DFT results

| formula | space group | case | functional | remark | work function [eV] | experiment |
|---|---|---|---|---|---|---|
| LiCdPtSn | F-43m | (110) surface, 9.2 Å film | WC | - | 4.00 | - |
| ordered ZrTe₁.₅Se₀.₅ | - | freestanding sheet | RPBE | doubtful | 4.77 | - |
| CoBi₂Se₄ | No. 166 | freestanding sheet, thickness 1 layer | rev-vdW-DF2 | - | 4.77 | - |
| CSi₃ (112̄0) | No. 156 | d_slab = 10.1 Å | optB88-vdW | - | 4.59 | - |
| HfNi | - | (010) film, about 15 Å thick, with Zr for the outermost Hf | DFT-PBE | - | 3.61 | - |
| ordered W₀.₂₅Mo₀.₇₅ (010) | No. 71 | d_slab = 4.4 Å | DFT-PBEsol | - | 4.52 | - |
| NaBi₃ (0001) | No. 194 | d_slab = 8.4 Å | PBE+D3(BJ) | - | 3.62 | - |
| HfPtBi (110) | No. 107 | d_slab = 4.8 Å | DFT-r2SCAN | - | 3.97 | - |
| LaY (112̄0) | No. 187 | d_slab = 5.4 Å | DFT-PBEsol | - | 2.90 | - |
| GeSb₂Se₄ (112̄0) | No. 166 | d_slab = 5.8 Å | vdW-DF-C09 | - | 5.19 | - |
| GaAlO₃ | No. 160 | freestanding sheet, 2-layer | PBE+D3 | doubtful | 8.37 | - |
| rocksalt TiC (001) | - | d_slab = 6.5 Å | DFT (LDA) | - | 4.87 | work function 3.8 eV ((001) face, experiment quoted from Oshima et al.) |
| TiTaCo₂Si₂ (100) | No. 31 | d_slab = 3.6 Å | DFT-PBEsol | - | 4.55 | - |
| NbP (110) | No. 109 | d_slab = 8.2 Å | DFT-PBEsol | - | 4.00 | - |
| AuCuAl₄ (110) | No. 67 | d_slab = 11.0 Å | DFT-PBEsol | - | 4.48 | - |
| ordered Hf₀.₅Ti₁.₅N (010) | No. 38 | d_slab = 10.4 Å | DFT-PBEsol | - | 3.63 | - |
| ordered Ta₀.₅Nb₀.₅As₀.₅P₀.₅ (010) | No. 44 | d_slab = 10.2 Å | DFT-PBE | - | 4.59 | - |
| Nb₃MoS₈ | No. 8 | freestanding sheet, 2-layer | PBE+D3(BJ) | - | 6.02 | - |
| alpha-WSi₂ (100) | - | d_slab = 9.7 Å | WC | - | 4.96 | WSi2 (I4/mmm): work function 4.7 eV (300 K) |
| ZrSiS | P4/nmm | (100) surface, 16.0 Å film | DFT-PBE | - | 4.55 | - |
| Nb₄CrN₅ (110) | No. 139 | d_slab = 8.6 Å | DFT-PBEsol | not the ground state | 3.24 | - |
| PtCu₂ (010) | No. 71 | d_slab = 9.2 Å | DFT-PBE | - | 4.99 | - |
| FeSe | No. 129 | freestanding sheet, 2-layer | DFT-PBE | doubtful | 4.33 | FeSe (P4/nmm): work function 5.05 eV (on the (001) face, by laser photoemission, on a cleaved crystal) |
| YCu₂ (100) | No. 74 | d_slab = 4.2 Å | DFT (LDA) | - | 3.97 | - |
| YVAl₆ (100) | No. 107 | d_slab = 10.0 Å | DFT (LDA) | - | 4.23 | - |
| TaW | - | (100) film, about 8 Å thick, with Nb for the outermost Ta | DFT-PBE | - | 3.90 | - |
| MnP (001) | No. 62 | d_slab = 5.8 Å | DFT-r2SCAN | doubtful | 5.12 | - |
| As | Cmce | sheet, 5 layers | DFT (LDA) | - | 4.53 | As (R-3m): work function 3.75 eV (polycrystal, not well substantiated, photoelectric) |
| ordered In₀.₅Ga₀.₅Se₀.₅Te₀.₅ | - | Cd-on-In substitution in a sheet, x_Cd = 11.1% | DFT-PBE | doubtful | 5.05 | - |
| Au₂InGa₂ | - | (0001)-oriented film, approximately 13 Å thick, indexed in the ordered unit cell, with Sn on the outermost Ga sites | DFT (LDA) | - | 4.37 | - |
| WGeSi (110) | No. 107 | d_slab = 11.6 Å | SCAN | - | 4.42 | - |
| CoZrP₂ (100) | No. 129 | d_slab = 3.6 Å | DFT-PBE | - | 4.45 | - |